Computed values

tetragonal CuZnAuI₄ (I4̄); r²SCAN+rVV10; ρ 6.17 g/cc; ΔE vs. competing phases 73 meV atom⁻¹; atomization energy per atom 2.50 eV atom⁻¹
rhombohedral TiTa₅B₁₂ (R3̄m); r2SCAN; volume per atom 9.0 A^3/atom
trigonal Mo₂SiSe₂S₄ (P3̄m1); optB86b-vdW; calculated direct gap E_g^dir 1.52 eV
tetragonal Sr₃LaFe₂Mo₂O₁₂ (P4̄); r2SCAN; volume per atom 12.3 A^3/atom
tetragonal Cd₂PI(110) surface (I4̄2d); r²SCAN+rVV10; E_surf 0.44 J/m^2
rhombohedral SnSb₄As₃ (R3m), start: r²SCAN; G0W0 from r²SCAN; excited-electron lifetime at 2 eV from one-shot GW 15.1 fs; hot-electron inelastic mean free path at 2 eV calculated with G0W0 11.7 nm; hot-hole lifetime at 2 eV (G0W0) 10.2 fs; hole IMFP at 2 eV (G0W0) 5.9 nm; hot-electron inelastic mean free path at 5 eV calculated with G0W0 1.8 nm
ScGa3H (Pm-3m); r2SCAN; shear modulus 20 GPa; Young's modulus (Y) 55 GPa
BaYAlTiO6 (Pc), (100) surface; r2SCAN (remark: may be polar); E_surf 1.15 J/m^2
orthorhombic MnPt₃O₆ (Cmmm), temperature: 300, mass of: Mn, mass: 220.0; Boltzmann equation in PET-OMat, on a structure that the potential relaxed and DFT didn't, with Mn's mass set to 220; MLIP-BTE ⟨κ_l⟩ at room temperature with one element assigned a different mass 21.93 W/(m·K); largest eigenvalue of the κ_l tensor at room temperature (Peierls–Boltzmann equation, machine-learned force field, mass of one species rescaled) 30.86 W/(m·K); Boltzmann-transport lattice thermal conductivity κ_l along the poorest-conducting direction at room temperature from a machine-learned force field after mass substitution on one element 14.94 W/(m·K); κ_lat anisotropy (max/min) at room temperature from the phonon BTE using an ML potential, with mass substitution on one element 2.07; MLIP-BTE mean phonon thermal conductivity κ_ph at room temperature with no isotopic disorder and the atomic mass of one element replaced 22.11 W/(m·K); MLIP-BTE average phonon linewidth normalized by frequency at room temperature with mass substitution on one element 0.68 %
inverse spinel NiMn₂O₄ (P4₁22), gap: HSE06, wavelength: 589, thickness: 500; r²SCAN+U with independent particles and HSE06's gap, at 589 nm; sub-direct-gap refractive index n(589 nm) 2.93; optical birefringence at λ = 589 nm (provided ħω is below the direct bandgap) 0.039
trigonal Hg₃Mo₈Se₁₆ (P3̄m1); r²SCAN+rVV10 with the gap of HSE06, with independent particles; maximum principal index of refraction at λ = 1550 nm 3.82
cubic ordered GaAs₀.₇₅P₀.₂₅ (P4̄3m); HSE06; calculated band gap 1.67 eV; vs expt.: GaAs0.75P0.25 (alloy, F-43m): band gap = 1.72 eV (film, photoluminescence)
monoclinic BiSb₃Te₆ (P2₁/m); HSE06; calculated band gap 0.82 eV; vs expt.: BiSb3Te6 (alloy, R-3m): band gap = 0.17 eV (FTIR absorption edge)
orthorhombic MgBe₂O₃ (Cmc2₁), temperature: 300; r2SCAN; r2SCAN-BTE phonon thermal conductivity at room temperature, maximised over all directions 39.31 W/(m·K); isotopically pure average lattice thermal conductivity at room temperature (r2SCAN, BTE) 33.95 W/(m·K); τ_4ph⁻¹/τ_tot⁻¹ for heat-carrying modes (r2SCAN-BTE, T = 300 K) 5.3 %; thermal-conductivity-weighted median phonon mean free path at room temperature from r2SCAN BTE calculations 122.8 nm; κ_L along a at room temperature (BTE, r2SCAN) 27.32 W/(m·K); b-axis lattice thermal conductivity at room temperature from the Boltzmann transport equation with r2SCAN 32.59 W/(m·K)
tetragonal Mg₂Nb₂Ag₅In (P4mm); PBEsol; ρ 8.26 g/cc; DOS(E_F) 0.51 per eV per atom
orthorhombic Na₂AgSb (Cmcm), temperature: 300; r²SCAN+rVV10; lattice contribution to the c-axis thermal conductivity at room temperature from Boltzmann transport theory at the r2SCAN level 1.87 W/(m·K)